Simulation summary

formula, symmetry, case, theory, remark, mean atomic volume [Å3/atom], measured
Cd4SnGeO8, "C2/m, No. 12", -, PBEsol, -, 13, -
MgC2, "P42/mnm, No. 136", -, rev-vdW-DF2, -, 13, -
NiO, "R-3m, No. 166", -3% uniaxial strain along [1-100], rigid-ion Morse (force field), -, 9, unstrained NiO (Fm-3m): volume = 9.12 Å³/atom (diffraction)
LaNi2Mg, "R-3m, No. 166", -, SevenNet-l3i5 (machine-learned potential), -, 20, -
TaRu2Pt, "C2/m, No. 12", -, WC, -, 15, -
CuHg2AlSe4, "I-4, No. 82", -, PBEsol, -, 25, -
ZnIn2GeN4, "I-42m, No. 121", -, MACE-MPA-0+D3(BJ) (machine-learned potential), -, 13, -
Ge5SSe3Te, "R3m, No. 160", -, PET-OMAD-S (machine-learned potential), -, 22, -
In2O3, "Pbcn, No. 60", +3% biaxial strain in the (001) plane, MACE-MPA-0 (machine-learned potential), -, 13, unstrained In2O3 (R-3c): volume = 12.61 Å³/atom (diffraction)
Cd3Mg2Te5, "R3m, No. 160", -, WC, -, 34, -
Ca2MgO3, Immm, at 4.5 GPa, LDA, -, 11, -
PbMn2O6, P-31m, -, HSE12s, not the ground state, 10, -
Rh5Al, "P4/mmm, No. 123", -, LAK, -, 14, -
Na2O, "Pnma, No. 62", -, PBEsol, -, 13, Na2O (Fm-3m): volume = 14.25 Å³/atom (diffraction)
Cd5SeTe4, "R3m, No. 160", -, PBEsol, -, 33, -
ZrSn2S2Se4, "P3m1, No. 156", +2.4% uniaxial strain along [0001], MACE-MPA-0+D3(BJ) (machine-learned potential), -, 25, -